Computed values

| formula | space group | case | experiment | method | remark | mean atomic volume [A^3/atom] |
|---|---|---|---|---|---|---|
| NbSnSSe3 | No. 156 | - | - | rVV10 | doubtful: it relaxed to a cell whose proportions differ from the given one's by over 8% | 24.2 |
| AgCuPS4 | No. 82 | -3% biaxial strain in the (001) plane | - | PET-OMAD-S (machine-learned potential) | - | 20.5 |
| Ti5Te | No. 65 | at 8 GPa | - | optB88-vdW | - | 16.5 |
| Cs2MgPbSe4 | No. 121 | - | - | r2SCAN+rVV10 | - | 32.9 |
| GaIn4As3P2 | No. 160 | at 2 GPa | - | PBE0 | - | 25.4 |
| Ba2N2H | No. 15 | -2% biaxial strain in the (001) plane | - | r2SCAN+SOC | - | 20.3 |
| Zr3CoNi2Ga3 | No. 189 | - | - | r²SCAN | - | 15.5 |
| gamma-P3N5 | - | -2% uniaxial strain along [100] | unstrained P3N5 (Imm2): volume 9.25 Å³/atom (diffraction) | SCAN+rVV10 | - | 9.0 |
| ZrRu2Zn | No. 123 | - | - | BEEF-vdW | - | 15.7 |
| Mg6LaHf | No. 123 | - | - | r2SCAN-L | - | 23.5 |
| Ti8Al2BiSb | P-1 | - | - | N12 | - | 17.2 |
| Zr3SnO8 | Cm | - | - | r²SCAN | - | 14.7 |
| Hf4CoZn | P4/mmm | - | - | MACE-MPA-0 (machine-learned potential) | - | 18.7 |
| SrNiGe3 | Fmm2 | - | - | HSE | - | 18.9 |
| AgHg2BS4 | Pmn21 | - | - | GGA-PBEsol | - | 20.2 |
| TiAg3 | No. 194 | -1% biaxial strain in the (0001) plane | - | HSE03 | doubtful | 17.5 |
| Sc2GeO5 | No. 36 | - | Sc2GeO5 (C2/c): volume 12.69 Å³/atom (diffraction) | r2SCAN+rVV10 | - | 11.9 |
| Sr3Ca3Pt3AgAu2 | No. 5 | - | - | SevenNet-0 (machine-learned potential) | - | 26.6 |
| LaCu5 | No. 216 | - | - | rSCAN | - | 15.3 |
| Li3Lu3ZnAg2 | P-6 | - | - | SevenNet-l3i5 (machine-learned potential) | - | 20.6 |
| SrMg4Sc | No. 216 | - | - | BEEF-vdW | - | 27.1 |
| WC-type RuB | - | -1% biaxial strain in the (10-10) plane | - | AM05 | - | 9.7 |
| Ba3As2 | P-3m1 | - | - | LDA | - | 35.6 |
| GaAl3AsSb3 | No. 38 | at 1 GPa | - | rev-vdW-DF2 | - | 28.0 |